Q: What does PBE+D3(BJ) give for trigonal V2W2Se7Te in P3m1?
A: The V/N is 20.1 A^3/atom.

Q: What does rigid-ion Morse (force field) give for cubic perovskite BTO (ε_biax = -2% in the (001) plane) (remark: without LO-TO splitting)?
A: The highest-frequency Γ mode without LO–TO splitting is 669 cm-1.
Measurements on unstrained BaTiO3 (P4mm) find a highest zone-centre phonon of 515 cm⁻¹ (single crystal, Raman).

Q: What does r²SCAN give for cubic Li2InPb in Fm-3m (ε_biax = +2% in the (001) plane)?
A: The strain-induced change in total energy is 1.976 meV/atom and the average in-plane stress (σ_xx + σ_yy)/2 (tensile > 0) is 0.819 GPa.

Task: estimate the PBE result for monoclinic TiNb2N3 in C2/m.
Answer: a 5.344 Å, cell length b 9.242 Å, c-axis lattice parameter 5.351 Å, density 7.336 g/cc, mean nearest-neighbor separation 2.144 Å and angle β between the conventional lattice vectors a and c 109.2 °

Task: estimate the PET-MAD-S 1.6 (machine-learned potential) result for orthorhombic Mo4Ag in Fmmm (remark: without LO-TO splitting).
Answer: highest-frequency Γ mode without LO–TO splitting 227 cm-1

Q: What does MACE-MPA-0 (machine-learned potential) give for 6R-calcium digermanide?
A: The stiffness matrix element C44 is 37.30 GPa, the polycrystalline Poisson's ratio ν (Hill average) is 0.253, the longitudinal wave speed c_L in a polycrystal is 4.772 km/s, the transverse acoustic velocity v_T in polycrystalline form is 2.744 km/s and the Debye temperature derived from elastic moduli is 316.0 K.

Q: What does HSEsol give for cubic Mg4HfN4 in P-43m?
A: The calculated minimum direct band gap is 3.773 eV.

Task: estimate the LDA result for hexagonal MoReS2Te2 in P-6m2.
Answer: mean density of states in a window of roughly ±0.2 eV centred on E_F 0.377 states/eV per atom

Q: What does PBEsol give for rhombohedral lithium aluminum oxide (LiAlO2) in R-3m?
A: The V/N is 9.8 A^3/atom.
As measured, LiAlO2 (P41212) has a volume of 10.52 Å³/atom (diffraction).

Task: estimate the LDA result for orthorhombic TiTaC2 in Pmmn (+2.4% strain along [100], no Poisson relaxation).
Answer: calculated band gap 0.00 eV

Q: What does PET-MAD-S 1.6 (machine-learned potential) give for orthorhombic CdZnSeTe in Pmm2 (ε_biax = +2% in the (001) plane) (remark: without LO-TO splitting)?
A: The highest-frequency Γ mode without LO–TO splitting is 180 cm-1.

Task: estimate the SCAN result for rutile HfO2 in P42/mnm.
Answer: G_H 114.4 GPa, Hill-averaged Young's modulus 296.3 GPa, stiffness matrix element C11 303.8 GPa, stiffness matrix element C12 211.1 GPa and stiffness matrix element C13 164.0 GPa
Measurements on HfO2 (P21/c) find a shear modulus of 109.2 GPa (powder, sonic resonance at room temperature). Measurements on HfO2 (monoclinic, P21/c) find a Young's modulus of 240 GPa (298 K).

Task: estimate the PBEsol result for wurtzite GaAs in P63mc (-2.4% uniaxial strain along [1-100], other dimensions held).
Answer: lowest optical-branch frequency at the BZ center (negative for an imaginary mode) 50.60 cm-1

Task: estimate the PBE result for rhombohedral Pb5C3Ge2 in R3m (remark: doubtful).
Answer: mean density of states in a window of roughly ±0.2 eV centred on E_F 0.407 states/eV per atom

Q: What does PBEsol give for NbN in Fm-3m (on the lattice of ZrN)?
A: The mean density of states in a window of roughly ±0.2 eV centred on E_F is 0.526 states/eV per atom, the average Fermi velocity is 7.787 10⁵ m/s, the G_H is 92.13 GPa, the Hill-averaged Young's modulus is 238.0 GPa, the stiffness matrix element C11 is 380.2 GPa and the stiffness matrix element C12 is 95.80 GPa.
In experiments on unstrained NbN (Fm-3m), the shear modulus is 165 GPa (Voigt average of elastic constants measured by neutron scattering), the C11 is 608 GPa (295 K, neutron scattering) and the C12 is 134 GPa (295 K, neutron scattering). In experiments on unstrained NbN (cubic, Fm-3m), the Young's modulus is 360 GPa (298 K).

Task: estimate the PBEsol result for rhombohedral NiAgCu4Al2 in R3m (ε_[11-20] = +0.8%, uniaxial).
Answer: mean density of states in a window of roughly ±0.2 eV centred on E_F 0.307 states/eV per atom, strain-induced change in total energy 0.080 meV/atom and stress along the uniaxial loading direction (positive for tension) 0.444 GPa

Q: What does SCAN give for rhombohedral K2ClBr in R-3m?
A: The calculated minimum direct band gap is 5.267 eV.

Task: estimate the PBEsol result for cubic LiAgS in F-43m.
Answer: a 5.898 Å, density 4.755 g/cc and mean nearest-neighbor separation 2.554 Å

Task: estimate the PBEsol result for rhombohedral lead metaantimonate (PbSb2O6) in R3.
Answer: lowest optical-branch frequency at the BZ center (negative for an imaginary mode) 70.13 cm-1

Q: What does PET-OMAD-S (machine-learned potential) give for tetragonal MoGaAs in I4mm?
A: The stiffness matrix element C44 is 122.4 GPa, the polycrystalline Poisson's ratio ν (Hill average) is 0.188, the longitudinal wave speed c_L in a polycrystal is 6.009 km/s, the transverse acoustic velocity v_T in polycrystalline form is 3.727 km/s and the Debye temperature derived from elastic moduli is 496.9 K.

Task: estimate the LDA result for rhombohedral BiAlSe2Te in R3m.
Answer: V/N 25.8 A^3/atom

Task: estimate the r²SCAN result for TaMoCSi in R3m.
Answer: V/N 13.6 A^3/atom

Task: estimate the MACE-MPA-0 (machine-learned potential) result for orthorhombic TaNbC2 in Ama2.
Answer: V/N 11.7 A^3/atom

Task: estimate the MACE-MPA-0 (machine-learned potential) result for monoclinic lutetium phosphate (LuPO4) in P2_1/c.
Answer: energy difference ΔE with respect to the P6222 phase 17.53 meV/atom

Task: estimate the r²SCAN result for Ba2SrTi3O9 in Cmmm (at 4 GPa).
Answer: a 5.579 Å, cell length b 16.72 Å, c-axis lattice parameter 3.941 Å, density 5.871 g/cc and mean nearest-neighbor separation 2.127 Å

Q: What does PBE give for Cu in Fm-3m?
A: The stiffness matrix element C44 is 77.16 GPa, the polycrystalline Poisson's ratio ν (Hill average) is 0.340, the longitudinal wave speed c_L in a polycrystal is 4.842 km/s, the transverse acoustic velocity v_T in polycrystalline form is 2.382 km/s and the Debye temperature derived from elastic moduli is 347.3 K.
When it is measured, the C44 is 75 GPa (cubic, single crystal, 298 K), the Poisson's ratio is 0.36 (commercially pure), the longitudinal speed of sound is 4660 m/s (sheet, grade M-1, acoustic wave velocities), the transverse speed of sound is 2320 m/s (A1 (fcc)) and the Debye temperature is 320 K (fcc, 298 K, calorimetric).

Task: estimate the PET-OMat-S (machine-learned potential) result for orthorhombic CsNaCl2 in Cmcm.
Answer: incompressibility 15 GPa

Q: What does HSE03 give for a sheet of ZrSnS2Se2 (+2% uniaxial strain along a shortest lattice vector)?
A: The calculated band gap is 0.35 eV.

Task: estimate the LDA result for orthorhombic BaSrHf2O6 in Amm2 (+2% biaxial strain in (001), no Poisson relaxation).
Answer: electron effective mass m* 0.46 m0

Task: estimate the PBE result for Li2MnV3O8 in R3m (at 2 GPa) (remark: doubtful: the gap is so narrow that the bands may be inverted).
Answer: electron effective mass m* 1.72 m0

Q: What does PBEsol give for monoclinic MgZnSn2O6 in Cm?
A: The calculated band gap is 1.54 eV.

Task: estimate the r²SCAN+D3(BJ) result for monoclinic Ga3AlN4 in Pm.
Answer: electron effective mass m* 0.22 m0